DFT results

According to AM05, NbMnRu2 in P4/mmm has a calculated band gap of 0.00 eV.
According to mBEEF, trigonal PbSi2CGe2 in P3m1 (+1% biaxial strain in the (11-20) plane) has a calculated band gap of 0.00 eV.
At the DFT (r2SCAN) level, tetragonal B2NP in P-4m2 (+3% biaxial strain in the (110) plane) shows a calculated band gap of 1.09 eV.
At the vdW-DF2 level, monoclinic ScBr2I in C2/m shows a calculated band gap of 2.25 eV.
At the GW (G₀W₀@r2SCAN) level, monoclinic MgCd2SeTe2 in Cm (at 8 GPa) shows a calculated band gap of 2.67 eV.
In the lab, unstrained CrSi2 (P6222) shows a band gap of 0.35 eV. At the PBE0-1/3 level, C40 CrSi2 (-3.6% uniaxial strain along [0001], other dimensions held) shows a calculated band gap of 2.70 eV.
According to hybrid DFT (HSE06), orthorhombic strontium oxide (SrO2) in Immm (+1% uniaxial strain along [100]) has a calculated band gap of 4.26 eV.
According to hybrid DFT (HSE06), monoclinic Ni-Pt-Pd-Bi compound NiPtPd8Bi2 in C2/m (at 1.5 GPa) has a calculated band gap of 0.00 eV.